With HSE06+D3, we obtain for Al2CO (aluminium monoxycarbide) [Pmc21] a calculated band gap of 3.72 eV.
Calculations on CuGa3S5 [C2] with DFT-r2SCAN yield a calculated band gap of 1.53 eV. In experiments on CuGa3S5 (chalcopyrite-type), the band gap is 2.4 eV (powder).
With DFT-HSE06, we obtain for Ba4Ag3F11 [R3m] a calculated band gap of 1.96 eV.
With DFT-PBE, we obtain for NbNi2Pt6 [P-31m] a calculated band gap of 0.00 eV.
With DFT-r2SCAN, we obtain for CsPt2Au [R-3m] a calculated band gap of 0.00 eV.
With DFT-HSE06, we obtain for Na3VO3S [R3c] a calculated band gap of 4.37 eV.
With DFT-HSE06, we obtain for CsYZnSe3 [Cmcm] a calculated band gap of 3.11 eV. Measurements on it find a band gap of 2.41 eV ((010) face, optical).
Calculations on CsLuTe2 [P-3m1] with r2SCAN+rVV10 yield a calculated band gap of 1.60 eV.
Calculations on SrMg2Sb2 [P-3m1] with DFT-HSE06 yield a calculated band gap of 1.51 eV.
Calculations on NaZn25S25Cl [R3] with DFT-r2SCAN yield a calculated band gap of 2.65 eV.
Calculations on Rb2HfTeO6 [Fm-3m] with DFT-HSE06 yield a calculated band gap of 3.98 eV.
With DFT-r2SCAN, we obtain for Rb3LaF6 [P21/c] a calculated band gap of 6.84 eV.